First-principles data

intermetallic Mn2Fe3Ga (space group No. 164) was studied in r²SCAN, where its largest atomic moment equals 2.83 μB, its magnetisation equals 0.00 T, its size of the spin polarisation at Fermi level equals 0.00 % and its lead of parallel spins over the best other order equals -59 meV per magnetic atom.
Within r2SCAN+rVV10, TiIr2O7 (titanium iridium oxide) (space group No. 52) is found to have a largest atomic moment of 0.30 μB, a magnetisation of 0.00 T, a size of the spin polarisation at Fermi level of 0.00 % and a lead of parallel spins over the best other order of -20 meV per magnetic atom.
Li3MgNi3RuO8 (space group No. 35) was studied in r2SCAN+U, where its largest atomic moment equals 1.65 μB, its magnetisation equals 0.00 T and its lead of parallel spins over the best other order equals -49.2 meV per magnetic atom.
LuVSi (lutetium vanadium silicide) (space group No. 189) was studied in r²SCAN, where its largest atomic moment equals 2.16 μB, its magnetisation equals 0.00 T, its size of the spin polarisation at Fermi level equals 0.00 % and its lead of parallel spins over the best other order equals -160 meV per magnetic atom.
Within r²SCAN, CoPdGe (cobalt palladium germanide) (space group No. 63) is found to have a largest atomic moment of 1.64 μB, a magnetisation of 0.00 T, a size of the spin polarisation at Fermi level of 0.00 % and a lead of parallel spins over the best other order of -60 meV per magnetic atom.
RhVS3 (rhodium vanadium sulfide) (space group No. 10) was studied in r2SCAN+rVV10, where its largest atomic moment equals 1.49 μB, its magnetisation equals 0.00 T and its size of the spin polarisation at Fermi level equals 0.00 %.
Within r2SCAN+rVV10, ZrMnP2S (space group P21/m) is found to have a largest atomic moment of 3.76 μB, a magnetisation of 0.00 T, a size of the spin polarisation at Fermi level of 0.00 % and a lead of parallel spins over the best other order of -87 meV per magnetic atom.
intermetallic Mn2PdBi2 (space group No. 44) was studied in r2SCAN+rVV10, where its largest atomic moment equals 4.30 μB, its magnetisation equals 0.88 T, its size of the spin polarisation at Fermi level equals 10 % and its lead of parallel spins over the best other order equals 29 meV per magnetic atom.
Within r²SCAN, intermetallic FeGa2Sn (space group No. 113) (remark: the magnetic order is undecided) is found to have a largest atomic moment of 2.41 μB, a magnetisation of 0.19 T and a size of the spin polarisation at Fermi level of 13 %.
Within r²SCAN, CrGa4Ge (chromium gallium germanide) (space group No. 58) is found to have a largest atomic moment of 2.31 μB, a magnetisation of 0.00 T, a size of the spin polarisation at Fermi level of 0.00 % and a lead of parallel spins over the best other order of -95 meV per magnetic atom.
Within PBEsol, intermetallic Ni3Pd5Cu4 (space group No. 123) (remark: the magnetic order is undecided) is found to have a largest atomic moment of 0.76 μB, a magnetisation of 0.00 T, a size of the spin polarisation at Fermi level of 0.00 % and a lead of parallel spins over the best other order of -1 meV per magnetic atom.
Nb4Mn2Ge (niobium manganese germanide) (space group No. 191) was studied in r²SCAN, where its largest atomic moment equals 2.97 μB, its magnetisation equals 0.00 T, its size of the spin polarisation at Fermi level equals 0.00 % and its lead of parallel spins over the best other order equals -92 meV per magnetic atom.
intermetallic ZrFe3 (space group No. 160) was studied in r²SCAN, where its largest atomic moment equals 3.16 μB, its magnetisation equals 1.28 T, its size of the spin polarisation at Fermi level equals 3 % and its lead of parallel spins over the best other order equals 71.1 meV per magnetic atom.
Within r²SCAN, intermetallic Co2Pd3 (space group No. 213) is found to have a largest atomic moment of 2.21 μB, a magnetisation of 0.88 T, a size of the spin polarisation at Fermi level of 78 % and a lead of parallel spins over the best other order of 86 meV per magnetic atom.
Within r²SCAN, Co6Ag3C (cobalt silver carbide) (space group No. 69) (remark: the magnetic order is undecided) is found to have a largest atomic moment of 2.07 μB, a magnetisation of 0.99 T, a size of the spin polarisation at Fermi level of 58 % and a lead of parallel spins over the best other order of 1 meV per magnetic atom.
Within r²SCAN, Na2CoRh4B4 (sodium cobalt rhodium boride) (space group No. 69) is found to have a largest atomic moment of 1.49 μB, a magnetisation of 0.00 T and a size of the spin polarisation at Fermi level of 0.00 %.
Within r²SCAN, Hf5Fe2Cu (space group Cm) is found to have a largest atomic moment of 2.44 μB, a magnetisation of 0.00 T, a size of the spin polarisation at Fermi level of 0.00 % and a lead of parallel spins over the best other order of -17 meV per magnetic atom.
FeSc2TaS6 (iron scandium tantalum sulfide) (space group No. 156) was studied in r2SCAN+rVV10, where its largest atomic moment equals 3.56 μB, its magnetisation equals 0.00 T, its size of the spin polarisation at Fermi level equals 0.00 % and its lead of parallel spins over the best other order equals -20 meV per magnetic atom.
Within r²SCAN, Nd2EuVSe6 (neodymium europium vanadium selenide) (space group No. 164) (remark: 4f moments left out; the magnetic order is undecided) is found to have a largest atomic moment of 6.85 μB, a magnetisation of 0.40 T, a size of the spin polarisation at Fermi level of 79 % and a lead of parallel spins over the best other order of 0.0 meV per magnetic atom.
Li12AgTi5Si6O29 (space group Cmm2) was studied in r²SCAN (remark: the magnetic order is undecided), where its largest atomic moment equals 0.46 μB, its magnetisation equals 0.02 T and its lead of parallel spins over the best other order equals -1 meV per magnetic atom.
Mg3Co9Si16O39(CN)F9 (space group No. 1) was studied in r2SCAN+U (remark: the magnetic order is undecided), where its largest atomic moment equals 2.64 μB, its magnetisation equals 0.27 T and its lead of parallel spins over the best other order equals 0.0 meV per magnetic atom.
BaCr2Te4 (barium chromium telluride) (space group No. 11) was studied in r²SCAN (remark: the magnetic order is undecided), where its largest atomic moment equals 3.20 μB, its magnetisation equals 0.30 T and its lead of parallel spins over the best other order equals 0.0 meV per magnetic atom.
Within r²SCAN, Rh3F4 (rhodium fluoride) (space group No. 146) (remark: the magnetic order is undecided) is found to have a largest atomic moment of 1.55 μB, a magnetisation of 0.10 T, a size of the spin polarisation at Fermi level of 1 % and a lead of parallel spins over the best other order of 0.0 meV per magnetic atom.
Within r²SCAN, CaCr2O4 (calcium chromium oxide) (space group No. 51) is found to have a largest atomic moment of 2.38 μB, a magnetisation of 0.00 T and a lead of parallel spins over the best other order of -65 meV per magnetic atom. Experiment gives CaCr2O4 (Pnma) an ordered moment of 2.88 μB (for Cr, 1.5 K, neutron powder diffraction).